[GGA-PBEsol] zinc-blende InP, (001)-plane biaxial strain: -1.5%: elastic strain energy = 3.626 meV per atom, average of the two in-plane principal stresses (tension taken as positive) = -1.412 GPa
[rev-vdW-DF2] Bi2NbTe3 [P-3m1, trigonal] (remark: doubtful: it relaxed to a cell whose proportions differ from the given one's by over 8%): DOS near EF (about ±0.2 eV) = 1.375 states/eV per atom, elastic constant C11 = 67.07 GPa, elastic constant C12 = 61.23 GPa, elastic constant C13 = 48.65 GPa, elastic constant C33 = 44.98 GPa, elastic constant C44 = -47.26 GPa
[GGA-PBE] Au4PbBi [F-43m, cubic], (001)-plane biaxial strain: -0.8%: DOS near EF (about ±0.2 eV) = 0.357 states/eV per atom, average of the two in-plane principal stresses (tension taken as positive) = -0.326 GPa
[MACE-MPA-0 (machine-learned potential)] CaPb2Zr3O9 [Amm2, orthorhombic], ε_[010] = -1%, uniaxial: volume = 15 Å^3/atom
[GGA-PBE] CaFe2S4 [I4_1/amd, tetragonal], at 6 GPa (remark: doubtful: the average over energy may be far from the value at the Fermi level itself, and can even change the other way): DOS near EF (about ±0.4 eV) = 0.535 states/eV per atom
[GGA-PBEsol] Na [I4/mmm, tetragonal]: volume = 36 Å^3/atom [experiment: Na (Im-3m): volume = 37.98 Å³/atom (78 K, diffraction)]
[RPBE] rock-salt HfC, (001)-plane biaxial strain: -3%: frequency of the lowest Γ-point optical mode (negative values denote imaginary frequencies) = 366.4 cm-1
[revPBE] Ag [R-3m, rhombohedral]: computed band gap = 0.0 eV [experiment: Ag (Fm-3m): band gap = 0 eV (a metal, no gap)]
[optB86b-vdW] PbHfO2S [P4/mmm]: computed band gap = 1.5 eV
[PBE+D3(BJ)] ordered In0.25Ga0.75Se [P3m1, trigonal]: hole eff. mass (directional harmonic avg.) = 0.176 mₑ
[PBE+D3(BJ)] Pb2CaI6 [P3m1]: hole eff. mass (directional harmonic avg.) = 0.891 mₑ
[GGA-PBE] fcc Cu: DOS near EF (about ±0.2 eV) = 0.287 states/eV per atom, ⟨vF⟩ = 11.33 10⁵ m/s
[GGA-PBE] Ba3GeO5 [I4/mcm, tetragonal], (001)-plane biaxial strain: +0.5%: volume = 18 Å^3/atom
[GGA-PBEsol] VRh3 [Pm-3m]: DOS near EF (about ±0.2 eV) = 0.585 states/eV per atom, ⟨vF⟩ = 4.916 10⁵ m/s, Hill shear modulus = 176.9 GPa, E_Hill = 440.4 GPa, elastic constant C11 = 457.2 GPa, elastic constant C12 = 202.8 GPa
[GGA-PBE] Ge3Sc2Se3Te3 [C2/m, monoclinic], at 1.5 GPa: volume = 25 Å^3/atom
[GGA-PBE] TaNb5N6 [P-6m2, hexagonal], under biaxial strain of +2.4% in the (0001) plane, other dimensions fixed: DOS near EF (about ±0.4 eV) = 0.240 states/eV per atom, elastic strain energy = 28.45 meV per atom, average of the two in-plane principal stresses (tension taken as positive) = 17.06 GPa